[r²SCAN] Be2HgZn3S6 (space group P3m1): volume = 19 Å³ per atom
[PW91] wurtzite InN (space group P63mc): volume = 16 Å³ per atom [observed: volume = 15.39 Å³/atom (diffraction)]
[PBEsol] ordered In0.75Al0.25P (space group Cm, #8): volume = 24 Å³ per atom
[PET-MAD-S 1.6 (machine-learned potential)] Ge2HfO6Zr (space group Pmm2, #25): volume = 14 Å³ per atom
[PBE] monoclinic Nb6C5 (space group C2/m), +2.4% uniaxial strain along [100]: volume = 12 Å³ per atom [observed: unstrained Nb6C5 (C2/m): volume = 12.00 Å³/atom (diffraction)]
[PET-OMat-S (machine-learned potential)] ordered SnS0.5Te0.5 (space group C2/m, #12): volume = 29 Å³ per atom
[MACE-MPA-0 (machine-learned potential)] Al2NiTi (space group Fm-3m, #225): volume = 14 Å³ per atom
[PBEsol] 312 MAX phase C2GeTi3, ε_biax = +0.8% in the (0001) plane: volume = 12 Å³ per atom
[PBE] AlGaO3 (space group Cm, #8), ε_biax = -0.5% in the (001) plane: volume = 10 Å³ per atom
[PET-OMat-S (machine-learned potential)] monoclinic CoSb2, ε_biax = +1% in the (001) plane: volume = 21 Å³ per atom
[EAM (force field)] Co5FePt6 (space group Cmmm, #65), ε_biax = -1.5% in the (001) plane: volume = 13 Å³ per atom
[PET-OMAD-S (machine-learned potential)] SnGe9 (space group Imm2), at 4 GPa: volume = 23 Å³ per atom
[rev-vdW-DF2] BiMnTe3 (space group C2/m, #12): volume = 30 Å³ per atom
[PBEsol] LaPt5 (space group P6/mmm): volume = 18 Å³ per atom [observed: volume = 18.42 Å³/atom (diffraction)]
[PET-OMat-S (machine-learned potential)] L10 FeNi, at 10 GPa: volume = 10 Å³ per atom [observed: FeNi (P4/mmm) at ambient pressure: volume = 11.49 Å³/atom (diffraction)]
[PBE+U] LiO12Te3V (space group P2, #3): volume = 13 Å³ per atom